Calculated properties

With DFT-HSE06, we obtain for the cesium protactinium oxide CsPa₂O₆ (space group Fd3̄m) a sizes of the largest moments within atomic spheres (O) of 0.16 μB.

With DFT-HSE06, we obtain for the sodium rhodium fluoride Na₂RhF₆ (space group P4₂/mnm) a sizes of the largest moments within atomic spheres (Rh) of 0.62 μB.

With DFT-HSE06, we obtain for C₁₀H₁₅CuN₃O₄ (space group P1̄) a sizes of the largest moments within atomic spheres (Cu) of 0.75 μB.

With DFT-HSE06, we obtain for FePO₄ (space group P2₁/c) a sizes of the largest moments within atomic spheres (Fe) of 3.89 μB and a sizes of the largest moments within atomic spheres (O) of 0.11 μB. Experimentally, FePO4 (Pnma) has an ordered moment of 4.15 μB (for Fe, at 2 K, by neutron diffraction, on a powder).